DFT-r2SCAN gives NaFe4Sb12 (P2/m) a volume per atom of 24.6 Å3/atom. DFT-r2SCAN gives La₂MoO₆ (Pm) (spin polarisation off) a volume per atom of 13.5 Å3/atom. Experiment gives La2MoO6 (I-42m) a volume of 14.85 Å³/atom (diffraction). r²SCAN+rVV10 predicts that CsCuTeS₃ (P2₁3) has a volume per atom of 30.5 Å3/atom. DFT-r2SCAN gives AlMo₂N₅ (P3̄) a volume per atom of 14.1 Å3/atom. DFT-r2SCAN gives Rh₃F₄ (Pm3̄n) a volume per atom of 13.9 Å3/atom. DFT-r2SCAN predicts that Mo₅N₄ (Pnma) (spin polarisation off) has a volume per atom of 10.7 Å3/atom. DFT-r2SCAN predicts that BaNiN (P4₂/mmc) has a volume per atom of 18.6 Å3/atom. In the lab, BaNiN (Pnma) shows a volume of 19.89 Å³/atom (diffraction). r²SCAN+rVV10 gives Ti₃Cu₃Sb₄ (P4/mmm) a volume per atom of 18.4 Å3/atom. DFT-r2SCAN gives LiBaNi₂Al₄O₁₁ (R3̄m) a volume per atom of 9.8 Å3/atom. DFT-r2SCAN gives InOsO₄ (P2₁2₁2) a volume per atom of 11.7 Å3/atom. r²SCAN+U+rVV10 gives Ni2SnO5 (C2/c) a volume per atom of 10.1 Å3/atom. r²SCAN+rVV10 predicts that OsSe6 (P1) has a volume per atom of 22.9 Å3/atom. r²SCAN+rVV10 predicts that GaSn₃As₅ (R3m) has a volume per atom of 25.8 Å3/atom. DFT-r2SCAN gives LaIr₂O₆ (P3̄1m) a volume per atom of 13.6 Å3/atom. r²SCAN+rVV10 gives NdPd₃H₄ (P2₁2₁2) a volume per atom of 10.8 Å3/atom. DFT-PBEsol predicts that V₃Zn₃C (Fd3̄m) has a volume per atom of 12.0 Å3/atom. DFT-r2SCAN predicts that KFeSe₂ (Cmc2₁) has a volume per atom of 36.0 Å3/atom. r²SCAN+rVV10 gives Cu₃In₂Sb₄ (P3) a volume per atom of 25.6 Å3/atom. r²SCAN+U predicts that YTiF₆ (P1̄) has a volume per atom of 17.3 Å3/atom. DFT-r2SCAN gives CaF₂ (I4/mmm) a volume per atom of 11.8 Å3/atom. Experimentally, CaF2 (Fm-3m) has a volume of 13.59 Å³/atom (diffraction). DFT-r2SCAN predicts that Ag₂HfO₃ (Immm) has a volume per atom of 13.2 Å3/atom. DFT-r2SCAN gives Mg₂IrO₄ (Pna2₁) a volume per atom of 10.8 Å3/atom. DFT-r2SCAN predicts that ZrNbGe (I4/mmm) has a volume per atom of 18.6 Å3/atom. DFT-r2SCAN gives NiMnTi₂N₄ (Pmm2) a volume per atom of 10.7 Å3/atom. r²SCAN+U gives CsCuZnF₆ (Cm) a volume per atom of 15.0 Å3/atom. DFT-HSE06 gives Zr3MoN5 (P21/m) a volume per atom of 11.6 Å3/atom. DFT-r2SCAN gives Li₂Mn₂GeO₅ (P2₁) a volume per atom of 11.5 Å3/atom. r²SCAN+rVV10 predicts that TaVMn (Imma) has a volume per atom of 14.1 Å3/atom. DFT-r2SCAN predicts that Sc₂NbO₅ (Pmmn) has a volume per atom of 11.2 Å3/atom. r²SCAN+rVV10 gives BiAl₂O₅ (Pnnm) a volume per atom of 10.6 Å3/atom. r²SCAN+U+rVV10 predicts that CuMnO2 (C2/m) has a volume per atom of 11.4 Å3/atom. In the lab, it shows a volume of 11.38 Å³/atom (diffraction). r²SCAN+rVV10 gives BiScSe₃ (P2₁/m) a volume per atom of 27.8 Å3/atom.